LaY3Rh4 (space group R-3m) | DFT-r2SCAN | calculated band gap: 0.00 eV
rutile iron(II) fluoride (space group #136) | DFT-HSE06 | calculated band gap: 3.62 eV
Sr2CuO2F2 (space group #139) | DFT-HSE06 | calculated band gap: 2.23 eV
BaSrRu2Ge2 (space group #99) | DFT-HSE06 | calculated band gap: 0.00 eV
Ra2LuAsO6 (space group Fm-3m) | DFT-HSE06 | calculated band gap: 4.49 eV
Sc3Ru2RhSn3 (space group #189) | DFT-HSE06 | calculated band gap: 0.00 eV
LaNiIr (space group #12) | DFT-r2SCAN | calculated band gap: 0.00 eV
scandium bromide (ScBr3) (space group #148) | GW (G0W0@r²SCAN) | calculated band gap: 5.41 eV [observed: optical gap 3.5 eV (p to d band edge, approximate, optical absorption)]
Cs3Ac2NpS6 (space group #12) | DFT-HSE06 | calculated band gap: 2.17 eV
Ta4VMo (space group #123) | DFT-r2SCAN | calculated band gap: 0.00 eV
BeMoF5 (space group C2/c) | DFT-HSE06 | calculated band gap: 4.35 eV
CdAlAsSe (space group #160) | GW (G0W0@r²SCAN) | calculated band gap: 2.33 eV
C6H3F3 (space group #15) | DFT-HSE06 | calculated band gap: 5.54 eV
C12H18O2 (space group #2) | DFT-HSE06 | calculated band gap: 4.77 eV
Sr11Mg2Si10 (space group #12) | DFT-r2SCAN | calculated band gap: 0.00 eV
Ca2CoTeO6 (space group P21/c) | DFT-HSE06 | calculated band gap: 3.61 eV
Ba2LaBiO6 (space group P21/c) | DFT-HSE06 | calculated band gap: 3.54 eV [observed: Ba2LaBiO6 (C2/m): band gap 1.6 eV (optical absorption)]
WRh6Pt2 (space group #12) | DFT-HSE06 | calculated band gap: 0.00 eV
K2MoI4O14 (space group #15) | DFT-HSE06 | calculated band gap: 4.37 eV
Cs2Li2VTe4 (space group #21) | DFT-HSE06 | calculated band gap: 0.89 eV
Ti11Co4In9 (space group #65) | DFT-r2SCAN | calculated band gap: 0.00 eV
Tl2MnVF6 (space group #225) | DFT-HSE06 | calculated band gap: 2.22 eV
MoMnRhSi (space group F-43m) | DFT-r2SCAN | calculated band gap: 0.00 eV
Sc3Rh4Ga (space group #166) | DFT-r2SCAN | calculated band gap: 0.00 eV
Hg3OCl2 (space group #2) | DFT-HSE06 | calculated band gap: 2.97 eV
TlAsF4 (space group #5) | DFT-HSE06 | calculated band gap: 5.69 eV
Fe2Ti3V(PO4)6 (space group #1) | r²SCAN+U | calculated band gap: 0.76 eV
ordered CdTe0.75Se0.25 (space group #215) | GW (G0W0@r²SCAN) | calculated band gap: 1.62 eV
Na3FeIn2O6 (space group C2/m) | r²SCAN+U | calculated band gap: 2.63 eV
SrGe2O5 (space group #15) | DFT-HSE06 | calculated band gap: 4.35 eV
Fe2Sb3Se (space group Pm) | DFT-HSE06 | calculated band gap: 0.00 eV
CsPuCl6 (space group #163) | DFT-HSE06 | calculated band gap: 2.24 eV